## N2 Pt1 (Pa-3)
DFT-r2SCAN results
density: 13.23 g cm⁻³
decomposition energy (negative if stable): 359 meV per atom
energy of cohesion: 4.74 eV per atom

## Ga1 Mg1 Pd2(110) surface (P4/mmm)
the study of adsorption in BEEF-vdW (on RPBE's structures) results
Bayesian error estimate σ for the adsorption energy of hydrogen (BEEF-vdW): 0.09 eV
standard deviation σ_BEEF of the binding energy of adsorbed CO: 0.16 eV
BEEF-vdW ensemble uncertainty in the adsorption energy difference between H and CO: 0.11 eV

## AlWO4 (P21/c)
r2SCAN+U results
bulk modulus: 246 GPa

## orthorhombic PtSi (Pnma)
DFT-r2SCAN results
formation energy: -0.69 eV per atom
experimental value: formation enthalpy = -120 kJ/mol (298.15 K)

## ordered Hf0.5Zr0.5NI0.5Br0.5 (P2), point defect C(N)
the study of a defect (r2SCAN+rVV10, against HSE06's band edges) results
defect formation energy at mid-gap under the most favorable growth conditions: 1.90 eV

## infinite-layer SrCuO2 (P4/mmm)
r2SCAN+U results
elastic shear modulus: 74 GPa
E: 185 GPa

## Tl3PbAl7S13 (R3c), P on S's site
the study of a defect (r2SCAN, against HSE06's band edges, with one trapped carrier's self-interaction removed) results
defect formation energy at mid-gap under the most favorable growth conditions: 0.43 eV

## Lu2 O2 Te1 (P21/m)
DFT-PBEsol results
hydrogenic donor binding energy: 51.2 meV
donor Bohr radius: 9.4 Å
static dielectric constant for point-charge screening: 15.1

## BaScZr2N4 (R-3m)
DFT-r2SCAN results
bulk modulus: 178 GPa

## Ge1 Os5 Ti4(130) surface (P4/m)
DFT-r2SCAN results
γ_surf: 2.95 J/m^2

## Ge1 Sc1 Te3 (R-3)
r2SCAN+rVV10 results
bulk modulus: 26 GPa

## BaThAlP3 (Cmcm), elements: metals
DFT-r2SCAN results
minimum site-exchange energy of two unlike atoms: 2.74 eV

## Mg2 Ru1 Ta1 (P4/nmm)
DFT-r2SCAN results
elastic shear modulus: 68 GPa
E: 161 GPa

## Ga6 Hf1 In1 Ni6(11-20) surface (R-3m)
the study of adsorption in HSE06 (starting from r2SCAN+rVV10's structures) results
energy of carbon adsorption with the Heyd–Scuseria–Ernzerhof (HSE06) functional: 2.60 eV

## Cu2 Mg1 S2 Se2 Si1 (C2)
DFT-r2SCAN results
density: 4.13 g cm⁻³
decomposition energy (negative if stable): 22 meV per atom
energy of cohesion: 3.88 eV per atom

## Ge1 O1 Sr1 V1 Zr1 (P4/nmm)
DFT-r2SCAN results
elastic shear modulus: 58 GPa
E: 149 GPa

## Cs6ICl5 (P4/mmm)
r2SCAN+rVV10 results
density: 4.23 g cm⁻³
decomposition energy (negative if stable): 13 meV per atom
energy of cohesion: 3.30 eV per atom

## TaW3 (Fm-3m), (110) surface
DFT-r2SCAN results
workfunction: 4.78 eV

## GaSi3C3N (Pmm2), (100) surface
DFT-r2SCAN results
remark: may be polar
γ_surf: 3.01 J/m^2

## Ba1 La2 S1 Sc2 Si2 (P4/mmm)
DFT-r2SCAN results
formation energy: -1.07 eV per atom

## Ba3Fe2O6 (I4/mmm)
r2SCAN+U results
elastic shear modulus: 49 GPa
E: 127 GPa

## Nb1 S1 (I41md)
DFT-r2SCAN results
bulk modulus: 189 GPa

## K2 Se22 Zn21 (P1)
r2SCAN+rVV10 results
total magnetic moment per atom: 0.00 μ_B/atom

## Pd4 Sb1(40-3) surface (C2/m)
DFT-r2SCAN results
γ_surf: 1.18 J/m^2